Calculated properties

Cd$_5$ZnSSe$_5$ (space group Cm, No. 8); DFT (PBE); volume 28.1 Å³ per atom
HfNbN$_2$ (space group Imma, No. 74); r2SCAN meta-GGA; volume 11.1 Å³ per atom
AuIn4 (space group C2/m), +1% biaxial strain in the (100) plane; PET-OMAD-S (machine-learned potential); volume 24.1 Å³ per atom
NaGaH4 (space group P42/nmc); AM05; volume 13.1 Å³ per atom [expt.: NaGaH4 (Cmcm): volume = 13.32 Å³/atom (diffraction)]
GdGa$_2$AlO$_6$ (space group Cm, No. 8); SevenNet-l3i5 (machine-learned potential); volume 12.3 Å³ per atom
β-GaN; PET-OMat-S (machine-learned potential); volume 11.8 Å³ per atom [expt.: GaN (P63mc): volume = 11.52 Å³/atom (diffraction)]
Sn$_2$OF$_2$ (space group C2/m, No. 12), -1.5% uniaxial strain along [001]; rev-vdW-DF2; volume 18.6 Å³ per atom [expt.: unstrained Sn2OF2 (C2/m): volume = 18.87 Å³/atom (diffraction)]
Mg3ZnSi4N8 (space group P1); optB88-vdW; volume 10.8 Å³ per atom
SnHgSeTe (space group Pmm2, No. 25), +4.5% uniaxial strain along [010]; PET-OMat-S (machine-learned potential); volume 30.9 Å³ per atom
Sc6InN7 (space group Immm), at 9 GPa; DFT-LDA; volume 10.7 Å³ per atom
ordered Sc$_{0.75}$Al$_{0.25}$N (space group P2$_1$/m, No. 11), -2.4% biaxial strain in the (001) plane; DFT (PBEsol); volume 10.1 Å³ per atom
rock-salt BaS; DFT (PBE); volume 33.4 Å³ per atom [expt.: volume = 32.58 Å³/atom (diffraction)]
Ir$_2$Si (space group P6$_3$/mmc, No. 194), at 5 GPa; MACE-MPA-0 (machine-learned potential); volume 13.6 Å³ per atom
B11 TiCu, -1% uniaxial strain along [001]; DFT (PBE); volume 14.4 Å³ per atom [expt.: unstrained TiCu (P4/nmm): volume = 14.22 Å³/atom (diffraction)]
CoNi3GeSi3 (space group Pm); DFT (PBEsol); volume 12.0 Å³ per atom
MoCo (space group R$\bar{3}$m, No. 166), -0.75% biaxial strain in the (0001) plane; DFT (PBE); volume 13.2 Å³ per atom
ordered HgS$_{0.6}$Se$_{0.2}$Te$_{0.2}$ (space group R3m, No. 160); PET-OMat-S (machine-learned potential); volume 29.6 Å³ per atom
GaSbP$_2$ (space group P3m1, No. 156); PBE+D3(BJ); volume 24.2 Å³ per atom
ordered Sn$_{1.5}$Si$_{1.5}$N$_4$ (space group R3, No. 146); DFT (PBEsol); volume 12.2 Å³ per atom
In2GaAlP4 (space group Cm), -3% biaxial strain in the (001) plane; CHGNet 0.3.0 (machine-learned potential); volume 22.7 Å³ per atom
NaNbSe$_2$ (space group P6$_3$/mmc, No. 194); MACE-MPA-0 (machine-learned potential); volume 20.8 Å³ per atom [expt.: volume = 20.10 Å³/atom (diffraction)]
Ru$_4$Pt$_2$NiAl$_7$ (space group P4mm, No. 99), -0.8% uniaxial strain along [110]; MACE-MPA-0 (machine-learned potential); volume 13.6 Å³ per atom
rhombohedral Sb; MACE-MPA-0 (machine-learned potential); volume 32.4 Å³ per atom [expt.: volume = 30.20 Å³/atom (diffraction)]
LiCu (space group Pm$\bar{3}$m, No. 221); DFT (PBE); volume 12.8 Å³ per atom
Bi2Sb2S3Te3 (space group Cm), +1% biaxial strain in the (010) plane; PBE+D3(BJ); volume 29.0 Å³ per atom
beta-Sn; DFT-LDA; volume 26.0 Å³ per atom [expt.: volume = 27.05 Å³/atom (diffraction)]
ScAlO$_3$ (space group R32, No. 155); DFT (PBE); volume 10.3 Å³ per atom [expt.: ScAlO3 (Pnma): volume = 9.30 Å³/atom (293 K, diffraction)]
Fe$_5$Co$_3$B$_4$ (space group Cm, No. 8); MACE-MPA-0 (machine-learned potential); volume 8.9 Å³ per atom
Nb$_3$V$_3$S$_8$ (space group Pm, No. 6), +2.4% biaxial strain in the (100) plane; MACE-MPA-0 (machine-learned potential); volume 18.8 Å³ per atom
PtNiGeSi (space group P21/m), -1.5% biaxial strain in the (100) plane; DFT (PBE); volume 14.4 Å³ per atom
Cu$_3$As (space group P6$_3$/mmc, No. 194); PET-OMAD-S (machine-learned potential); volume 13.5 Å³ per atom [expt.: Cu3As (P-3c1): volume = 13.48 Å³/atom (diffraction)]
Hf$_2$Si$_3$C$_5$ (space group P3m1, No. 156), +1% biaxial strain in the (11-20) plane; PET-OMAD-S+D3(BJ) (machine-learned potential); volume 12.4 Å³ per atom